NbSTe [P-6m2], P-6m2 order with 30% unlike pairs by PBE+D3(BJ) => cell parameter a 3.389 angstrom, cell parameter along the c axis 12.87 angstrom, mass per unit volume 6.553 g cm⁻³, ⟨d$_{NN}$⟩ 2.633 angstrom
Rb4KNaAu2O2 [P4/mmm], -3% biaxial strain in the (001) plane by PBEsol+D3 => E$_{strained}$ − E$_{unstrained}$ 9.589 meV per atom, mean in-plane stress σ$_∥$ (positive = tensile) -1.941 GPa
ZnSiSe$_3$ [R3c, #161], using the ZnSiS$_3$ cell parameters by PBE => isotropic shear modulus μ (Hill approximation) 38.81 GPa, polycrystalline Young's modulus (Hill) 107.1 GPa, c$_{11}$ 214.4 GPa, c$_{12}$ 135.0 GPa, c$_{13}$ 111.8 GPa
InN [F-43m] by HSE03 => calculated E$_{gap}$ 0.34 eV; vs experiment: band gap = 0.61 eV (zincblende, direct)
GeSn$_5$O$_6$ [P4mm, #99] by rev-vdW-DF2 => calculated E$_g$ (direct) 1.389 eV
metallic silver, uniaxial [001] strain of -1% by PBE => average volume per atom 17.8 Å³ per atom; vs experiment: unstrained Ag (Fm-3m): volume = 17.06 Å³/atom (diffraction)
HfZrO4 [P-4m2] by r2SCAN => calculated E$_{gap}$ 4.84 eV
Ti$_2$TaAlC$_2$ [P6$_3$/mmc, #194], ε$_{biax}$ = -3.6% in the (0001) plane by PET-OMat-S (machine-learned potential) => average volume per atom 12.4 Å³ per atom
ZrSiC$_2$ [P3m1, #156], uniaxial [1$\bar{1}$00] strain of +1% by PBE => average volume per atom 13.5 Å³ per atom
TaVN2 [P3m1] by r2SCAN => DOS within ~0.2 eV of E$_F$ 0.350 states/eV per atom, Fermi velocity averaged over the Fermi surface 2.826 10⁵ m/s
GeBi$_2$Te$_4$, isolated sheet, isotropic in-plane strain of +1% by HSEsol => calculated E$_{gap}$ 0.64 eV
gamma-GaSe [R3m], +2% biaxial strain in the (0001) plane by PBE0@PBE (remark: doubtful: the step to a band edge, which was taken from another method's bands, may not hold here) => calculated E$_{gap}$ 1.21 eV; vs experiment: unstrained GaSe (R3m): band gap = 2.0 eV
lanthanum orthoniobate [P2/c, #13] by SevenNet-l3i5 (machine-learned potential) => formation energy per atom -3.09 eV atom⁻¹
KCuH2O2 [C2], at 5 GPa by PW91 => average volume per atom 11.7 Å³ per atom
MnNiP [P$\bar{6}$2m, #189], ε$_{biax}$ = -3.6% in the (0001) plane by LDA (remark: doubtful) => E$_{strained}$ − E$_{unstrained}$ 6.270 meV per atom
TlAsI$_4$ [Cmmm, #65] by r2SCAN (remark: doubtful: it includes the strain energy of another functional's geometry) => formation energy per atom -0.45 eV atom⁻¹
CoCu [P$\bar{6}$m2, #187] by PBEsol => cell parameter a 2.453 angstrom, cell parameter along the c axis 4.169 angstrom, mass per unit volume 9.361 g cm⁻³, ⟨d$_{NN}$⟩ 2.453 angstrom
HfN [F-43m] by WC => density of states at the Fermi level 0.321 states/eV per atom
In$_6$N$_5$P [Cm, #8] by PBEsol => average volume per atom 16.9 Å³ per atom
CrMnTe$_2$ [P$\bar{3}$m1, #164] by PBEsol => DOS within ~0.2 eV of E$_F$ 0.645 states/eV per atom, Fermi velocity averaged over the Fermi surface 3.007 10⁵ m/s, spin polarisation near the Fermi level -4.98 %, largest atomic spin magnetic moment 3.452 μ_B, energy difference ΔE with respect to the Pmma phase -3.15 meV per atom
Zn2SnGeO6 [C2/m], -2% uniaxial strain along [001] by PBE => electron band mass 0.22 m0
Hf$_2$ZrSiO$_8$ [R3m, #160] by SevenNet-0 (machine-learned potential) => average volume per atom 10.3 Å³ per atom
TaNbC2 [P4/mmm] by PBE => Fermi velocity averaged over the Fermi surface 8.481 10⁵ m/s
Rb$_4$AgFeF$_8$ [C2/m, #12], under uniaxial strain of +2% in the [010] direction, other dimensions fixed by PBEsol (remark: not the ground state) => ⟨d$_{NN}$⟩ 2.273 angstrom, shortest Fe–neighbor distance in the first coordination shell 1.904 angstrom, longest Fe–neighbour distance in the first coordination sphere 2.159 angstrom